Sn2GeSeTe2 in P-3m1, -1.6% biaxial strain in the (0001) plane by PBEsol → lattice parameter along the a axis 4.186 Å, unit-cell parameter c 10.76 Å, density ρ 6.553 g/cm³, average nearest-neighbour interatomic distance 2.959 Å, minimum first-shell coordination distance d_min of Ge 2.949 Å, longest Ge bond length in the first coordination shell 2.949 Å
Zr3Mo2AlN6 in P3m1 by PBEsol → lattice parameter along the a axis 2.965 Å, unit-cell parameter c 16.87 Å, density ρ 7.455 g/cm³, average nearest-neighbour interatomic distance 2.181 Å, minimum first-shell coordination distance d_min of N 2.032 Å, longest N bond length in the first coordination shell 2.297 Å
Ti2Ru4PtAl3 in R3m, uniaxial [0001] strain of -1.5% by r2SCAN → lattice parameter along the a axis 4.301 Å, unit-cell parameter c 25.81 Å, density ρ 9.350 g/cm³, average nearest-neighbour interatomic distance 2.552 Å, minimum first-shell coordination distance d_min of Ru 2.491 Å, longest Ru bond length in the first coordination shell 3.043 Å
CuGeO2 in Cmc21 by PBE → lattice parameter along the a axis 3.960 Å, cell parameter along the b axis 5.377 Å, unit-cell parameter c 9.241 Å, density ρ 5.677 g/cm³, average nearest-neighbour interatomic distance 1.939 Å, minimum first-shell coordination distance d_min of Cu 2.014 Å
AsTaTe4 in Cmmm, at 1 GPa by PBE → lattice parameter along the a axis 9.600 Å, cell parameter along the b axis 9.704 Å, unit-cell parameter c 3.944 Å, density ρ 6.925 g/cm³, average nearest-neighbour interatomic distance 2.777 Å, minimum first-shell coordination distance d_min of As 2.835 Å
NiAsTe in Immm by PBEsol → lattice parameter along the a axis 3.615 Å, cell parameter along the b axis 5.644 Å, unit-cell parameter c 10.64 Å, density ρ 7.989 g/cm³, average nearest-neighbour interatomic distance 2.564 Å
MnCoPt3Pd3 in P-4m2, -3.6% uniaxial strain along [001] by PBE → lattice parameter along the a axis 3.955 Å, unit-cell parameter c 7.536 Å, density ρ 14.35 g/cm³, average nearest-neighbour interatomic distance 2.721 Å, minimum first-shell coordination distance d_min of Mn 2.750 Å, longest Mn bond length in the first coordination shell 2.797 Å
SrTiGeO5 in P21/c by PBEsol → lattice parameter along the a axis 6.789 Å, cell parameter along the b axis 9.048 Å, unit-cell parameter c 7.222 Å, density ρ 4.707 g/cm³, average nearest-neighbour interatomic distance 1.860 Å, cell angle beta (conventional cell) 113.6 ° [experiment: a = 6.785 Å (298 K, powder X-ray diffraction, on the paper's own axes)]
Sr2ZrTiO6 in I4/m by PBEsol → lattice parameter along the a axis 5.610 Å, unit-cell parameter c 8.077 Å, density ρ 5.361 g/cm³, average nearest-neighbour interatomic distance 2.096 Å
δ′-niobium nitride in P63/mmc, biaxial ε_∥ = +0.8%, (0001) plane by PBE → lattice parameter along the a axis 3.006 Å, unit-cell parameter c 5.545 Å, density ρ 8.184 g/cm³, average nearest-neighbour interatomic distance 2.221 Å, minimum first-shell coordination distance d_min of Nb 2.221 Å, longest Nb bond length in the first coordination shell 2.221 Å [experiment: unstrained NbN (B1 (NaCl), Fm-3m): density 8.43 g/cm³; unstrained NbN (δ', anti-NiAs type, P63/mmc): a = 2.967, c = 5.547 Å]
chromium niobate in Cmmm, ferromagnetically ordered by PBE → lattice parameter along the a axis 6.514 Å, cell parameter along the b axis 6.630 Å, unit-cell parameter c 3.056 Å, density ρ 5.257 g/cm³, average nearest-neighbour interatomic distance 1.993 Å
Au4Ag in R-3m by PBE → lattice parameter along the a axis 2.917 Å, unit-cell parameter c 36.40 Å, density ρ 16.64 g/cm³, average nearest-neighbour interatomic distance 2.917 Å